Computed values

Crystal, Symmetry, Case, experiment, Method, Calculated bandgap energy [eV]
tetragonal InB4PAs4, I-4, -, -, RS-DDH+SOC, 1.61
BiSbV2O8, P2, +3% biaxial strain in the (100) plane, -, DFT-HSE06, 3.62
hcp Hf, -, biaxially strained by +0.5% in the (10-10) plane, "unstrained Hf (P63/mmc): band gap = 0 eV (a metal, no gap)", HSEsol, 0.00
ZrSnSSe3, P3m1, -, -, HSE06+D3, 1.34
orthorhombic Al5P2As2Sb, Imm2, -, -, DFT-HSE06, 1.29
orthorhombic VTa, Cmmm, in the VMo lattice, -, r2SCAN+D3(BJ)-ATM, 0.00
orthorhombic MgAs2, Pna21, -, -, RS-DDH, 1.79
AlBN2, Pmc21, at 2 GPa, -, DFT-HSE06, 5.56